First-principles data

According to LDA, Ba2GeSn (Amm2) has an energy of formation of -0.77 eV/atom.
According to r²SCAN, the (110) surface of Pt5Au (P4/mmm) (7.9 Å film) has a mean distance to the nearest neighbour of 2.740 Å, a distance between the film's outermost nuclei of 6.271 Å and a shortest distance between two atoms of 2.699 Å.
At the WC level, neutral As_Se (next to 3 As and 3 Bi) in a sheet of AsBiSe3 (45-atom simulation cell) (remark: doubtful) shows a work function of 5.51 eV.
At the PET-OMAD-S (machine-learned potential) level, AsPRh2Ti2 (P-4m2) shows a bulk modulus of 164 GPa.
According to BLYP, a (11-20)-oriented BaMnO6Pt surface (P312) (5.1 Å thin film) has a net moment of 0.11 μB/atom.
At the HSE06 level, a (0 1 0)-oriented CLiNS surface (Pnma) (5.4 Å thin film) (remark: doubtful: the cells may differ in a second way, such as a distortion that only some of them made, so their differences needn't come from the stated change) shows a calculated band gap of 5.06 eV.
At the PBEsol level, KSSbSe (Cm) shows an energy of formation of -0.70 eV/atom.
At the r²SCAN level, a (1 1 0)-oriented BiIrSc surface (F-43m) (9.0 Å thin film) shows a calculated band gap of 0.00 eV.
According to PBEsol, a (0 1 0)-oriented Au3Pd4 surface (Immm) (3.9 Å thin film) has a surface energy of 1.71 J/m2.
At the PBEsol level, a (1 1 0)-oriented Bi2CdSn surface (I-42d) (9.5 Å thin film) shows an ionization energy of 4.22 eV.
According to HSE12, K4NiPdTe4 (C2/m) has a mean electron mass of 0.36 m_e.
According to r2SCAN+SOC, LaPd6Te2 (Cm) has a density of states within about 0.4 eV of the Fermi level of 0.472 states/eV per atom.
According to M08-SO, Li4Al2GaBSe8 (C2) has a calculated band gap of 5.15 eV.
At the PBEsol level, neutral v_Fr in BBe2F2FrO3 (R32) (36-atom simulation cell) shows a net spin moment of the cell of 1 μB and a largest spin moment on one atom of 0.057 μB.
Experimentally, Gd2O7Sn2 (Fd-3m) has an ordered moment of 6 μB (pyrochlore, for Gd, 0.1 K, powder neutron diffraction). According to EV93, pyrochlore Gd2O7Sn2 has a largest spin moment on one atom of 6.754 μB.
According to HSE06, neutral v_Ag in AgAlMo3Nb3 (R3) (32-atom simulation cell) has a density of states within about 0.4 eV of the Fermi level of 0.748 states/eV per atom.